NaFe3Si2 in Imma by PBE => largest spin moment on one atom 1.960 μB
Mn3Sn in P63/mmc, (0001) plane strained biaxially by +1% by PBE => largest spin moment on one atom 1.836 μB; vs measured: unstrained Mn3Sn (P63/mmc): ordered moment = 3 μB (for Mn, by neutron diffraction)
Mn2STe in Pm by PBE => largest spin moment on one atom 3.761 μB
Sb2Co2Al2O9 in Pbam by PBE+U => largest spin moment on one atom 0.000 μB